First-principles data

MgBi2HfO6 [R3] by AM05 → mean atomic volume 13.5 A^3/atom
GaAlSe3 (gallium aluminum selenide) [C2/m], (001)-plane biaxial strain: +1% by PET-OMat-S (machine-learned potential) → mean atomic volume 23.4 A^3/atom
ordered Hf0.5Ti0.5Si [P2_1/m], +1% axial strain in the [010] direction by DFT (PBE) → mean atomic volume 16.1 A^3/atom
CO2 [P3_221], 9 GPa by r2SCAN meta-GGA → mean atomic volume 6.8 A^3/atom; vs experiment: CO2 (Pa-3) at ambient pressure: volume = 14.82 Å³/atom (150 K, diffraction)